Q: What does HSEsol give for RbGaBr4 in Pnma?
A: The calculated smallest direct gap is 4.66 eV, the calculated density is 3.65 g/cm3 and the energy relative to competing phases is 11 meV atom⁻¹.

Q: What does r²SCANh give for RbLuW2O8 in P-3m1?
A: The cell volume per atom is 19.4 Å3/atom.

Q: What does r²SCAN+U give for CdVF4 in P21/c?
A: The calculated smallest direct gap is 0.53 eV.

Task: estimate the r²SCAN+U+rVV10 result for TlMnO(OH)3 in C2.
Answer: formation energy -1.26 eV per atom

Task: estimate the r2SCAN result for CaNi2SiP2 in I4/mmm.
Answer: net magnetic moment μ 0.00 μB/atom

Task: estimate the PBEsol result for Nb2Ni9Zn in P-3m1.
Answer: calculated density 9.32 g/cm3 and D(EF) 0.19 per eV per atom

Q: What does r2SCAN give for BaMg4GeSi2 in P4/mmm?
A: The cell volume per atom is 23.0 Å3/atom.

Q: What does r²SCAN+U give for Sr2CoFeO6 in I4/mmm?
A: The maximum local magnetic moment is 3.29 Bohr magnetons, the magnetic polarization J is 0.72 T and the absolute spin polarisation at the Fermi level is 65 %.
As measured, SrFe0.5Co0.5O3 (alloy, Pm-3m) has a saturation moment per atom of 0.604 μB.

Q: What does r2SCAN give for calcium dicarbide in P3121?
A: The calculated density is 2.17 g/cm3 and the E_coh is 5.90 eV per atom.
Measurements on CaC2 (tetragonal, I4/mmm) find a density of 2.22 g/cm³ (298 K).

Q: What does PBE give for CrVO4-type thallic phosphate?
A: The calculated density is 6.00 g/cm3, the energy relative to competing phases is -44 meV atom⁻¹ and the E_coh is 4.56 eV per atom.

Task: estimate the r²SCAN+rVV10 result for CsLi4I3Cl2 in P-4m2.
Answer: cell volume per atom 28.2 Å3/atom

Task: estimate the r2SCAN result for Li3CuMn2Te4 in P-42m.
Answer: maximum local magnetic moment 4.27 Bohr magnetons, magnetic polarization J 0.00 T and lowest energy among non-FM spin configurations, referenced to FM -89 meV per magnetic atom

Task: estimate the r2SCAN result for cadmium pyroborate in Pnn2.
Answer: formation energy -2.03 eV per atom

Q: What does HSEsol give for NaLiTe in Pnma?
A: The calculated smallest direct gap is 3.22 eV, the calculated density is 3.67 g/cm3 and the energy relative to competing phases is -23 meV atom⁻¹.

Q: What does HSE06 give for Ra2BaWO6 in Fm-3m?
A: The net magnetic moment μ is 0.00 μB/atom.

Task: estimate the HSEsol result for CsCu3S2 in P-3m1.
Answer: net magnetic moment μ 0.00 μB/atom

Q: What does r2SCAN give for LaNiGe in Pnma?
A: The formation energy is -0.70 eV per atom.

Q: What does r2SCAN give for RbLi2F3 in Pbcn?
A: The clamped-ion permittivity ε∞ computed with the r2SCAN functional is 2.01.

Task: estimate the r2SCAN result for IrAu3Zn4 in Pmm2.
Answer: bulk modulus 149 GPa

Task: estimate the r2SCAN result for lanthanum(III) iodide in Pmmn.
Answer: cell volume per atom 46.5 Å3/atom

Q: What does PBE give for alpha-CsCl in Pm-3m?
A: The net magnetic moment μ is 0.00 μB/atom.

Task: estimate the r2SCAN result for Mn6Pd3Pt7 in Pm-3m.
Answer: net magnetic moment μ 0.00 μB/atom

Q: What does r²SCAN+U give for FeVO3(OH) in Cc?
A: The calculated density is 4.52 g/cm3 and the energy relative to competing phases is 32 meV atom⁻¹.

Task: estimate the r2SCAN result for thallic chloride in C2/c.
Answer: net magnetic moment μ 0.00 μB/atom